1. GaV<sub>4</sub>N<sub>2</sub>S in No. 187: r2SCAN first-neighbor distance r(V–N) 2.03 Å, first-neighbor distance r(V–S) 2.47 Å, first-neighbor distance r(Ga–V) 2.73 Å
2. NiPt<sub>9</sub>In<sub>2</sub> in No. 123: r2SCAN size of the spin moment per nickel atom with spin-orbit interaction included 1.16 μ_B
3. V<sub>3</sub>Mn in No. 63: r2SCAN real part of the dielectric function at 633 nm 1.9, Im(ε) at 633 nm 26
4. KTlCdGeTe<sub>4</sub> in No. 23: r2SCAN+rVV10 elastic constant C<sub>44</sub> 13.4 GPa, elastic constant C<sub>55</sub> 13.5 GPa, elastic constant C<sub>66</sub> 13.1 GPa
5. Sc6MnP2 in P-62m: r2SCAN incompressibility 79 GPa
6. CuPdF<sub>4</sub> in No. 7: r2SCAN hole eff. mass (6° from c) 3.8 m0, m<sub>h</sub>* along b 4.5 m0, effective hole mass along a direction tilted 6° from the normal to the b–c plane 14 m0
7. BaSr<sub>3</sub>Ir in No. 63: r2SCAN+rVV10 volume per atom 45.6 Å3/atom
8. Zr<sub>6</sub>RuIr<sub>5</sub> in No. 10: r2SCAN first-neighbor distance r(Zr–Ir) 2.74 Å, first-neighbor distance r(Zr–Ru) 2.85 Å
9. Mn<sub>3</sub>Rh<sub>12</sub>Ir in No. 123: r2SCAN volume per atom 13.8 Å3/atom
10. Rb<sub>3</sub>La<sub>2</sub>BiSe<sub>6</sub> in No. 12: r2SCAN+rVV10 mean Bader effective charge Q<sub>B</sub> of Rb 0.79 e, mean Bader effective charge Q<sub>B</sub> of La 1.86 e, mean Bader effective charge Q<sub>B</sub> of Bi 1.20 e, mean Bader effective charge Q<sub>B</sub> of Se -1.21 e
11. SrAu<sub>3</sub>Ga<sub>2</sub> in No. 12: r2SCAN electronic density of states N(E<sub>F</sub>) with SO coupling 0.35 per eV per atom
12. ScMg6Ag in P-6m2: r2SCAN mean imaginary dielectric constant ε₂ due to interband transitions at wavelengths of 800 to 2500 nm 66
13. CaMgGa<sub>2</sub> in No. 123: r2SCAN interband part of Im ε(ω) at a photon energy of 0.5 eV 60, interband part of Im ε(ω) at a photon energy of 0.75 eV 52, interband part of Im ε(ω) at a photon energy of 1 eV 35, interband part of Im ε(ω) at a photon energy of 1.25 eV 26, interband part of Im ε(ω) at a photon energy of 1.5 eV 23, interband part of Im ε(ω) at a photon energy of 2 eV 10
14. NiCoS<sub>4</sub> in No. 14: r2SCAN shear modulus G 70.1 GPa, Young's modulus 171 GPa, ν 0.22, mass per unit volume 4.63 g/cm3, bulk modulus −V(∂P/∂V) 103 GPa, universal anisotropy index A^U 0.13
15. SrCaPb in No. 62: r2SCAN shifted to the HSE06 gap theoretical absorption onset energy minus bandgap 0.27 eV, optical absorption edge at 10 μm⁻¹ (direct transitions only) 1.45 eV, direct-transition absorption coefficient α(589 nm) 71 per μm, ideal solar cell efficiency η (thickness L = 0.5 μm, direct absorption) 17.5 %
16. MnFe(PO<sub>4</sub>)<sub>2</sub> in No. 26: r2SCAN+U shifted to the HSE06 gap optical absorption edge at 1 μm⁻¹ (direct transitions only) 2.88 eV, theoretical absorption onset energy minus bandgap 0.00 eV, optical absorption edge at 10 μm⁻¹ (direct transitions only) 3.62 eV, direct-transition absorption coefficient α(589 nm) 0.00 per μm, ideal solar cell efficiency η (thickness L = 0.5 μm, direct absorption) 5.6 %
17. C<sub>4</sub>H<sub>16</sub>Mo<sub>4</sub>N<sub>2</sub>O<sub>14</sub> in No. 2: r2SCAN+U+rVV10 C 2p electron count per atom (filled states) 3.0, carbon 2p band centre (filled states only, valence band top at zero) -4.26 eV, O 2p electron count per atom (filled states) 4.8, oxygen 2p band centre (filled states only, valence band top at zero) -2.13 eV
18. Gd<sub>3</sub>SbO<sub>3</sub> in No. 12: r2SCAN m<sub>h</sub>* along b 0.13 m0, hole mass along an axis tilted 8° from [101] 4.0 m0, hole effective mass along [10−1] 7.3 m0
19. Pt<sub>8</sub>Cu<sub>2</sub>Sb in No. 12: r2SCAN interband part of Im ε(ω) at a photon energy of 3 eV 13, interband part of Im ε(ω) at a photon energy of 5 eV 6.2
20. La3Pd2Zn2Ge4 in Immm: r2SCAN unscreened Drude plasma frequency ħω_p 2.69 eV, minimum unscreened plasma energy over polarizations 1.79 eV, energy of the lowest plasmon mode 13.21 eV, solar absorptivity of the opaque material 50 %, daylight transmission at 10 nm thickness 24 %, width of the hyperbolic frequency range 0.00 eV
21. wolframite NiWO<sub>4</sub>: r2SCAN+U antiferromagnetic-to-paramagnetic transition temperature 31 K, T<sub>MF</sub> 43 K, Curie–Weiss temperature -17 K, spin-wave bandwidth 17 meV, largest spin-wave velocity 5.9 km/s, minimum spin-wave velocity 1.5 km/s; vs experiment: Néel temperature 67 K (wolframite), Curie-Weiss temperature -91 K (along c, by magnetic susceptibility, on a single crystal)
22. Eu2GeRuO8 in P1: r2SCAN first-neighbor distance r(Ge–O) 1.75 Å, first-neighbor distance r(Ru–O) 1.76 Å, first-neighbor distance r(Eu–O) 2.33 Å
23. Sc<sub>6</sub>InS<sub>4</sub> in No. 63: r2SCAN volume-specific absorption cross-section σ<sub>abs</sub>/V of a small sphere in H₂O (400–700 nm) 30 μm²/μm³, volume-specific absorption cross-section σ<sub>abs</sub>/V of a small sphere in H₂O (700–1350 nm) 7.5 μm²/μm³
24. Rb2KLuCl6 in Fm-3m: r2SCAN+rVV10 first-neighbor distance r(Lu–Cl) 2.56 Å, first-neighbor distance r(K–Cl) 2.90 Å, first-neighbor distance r(Rb–Cl) 3.86 Å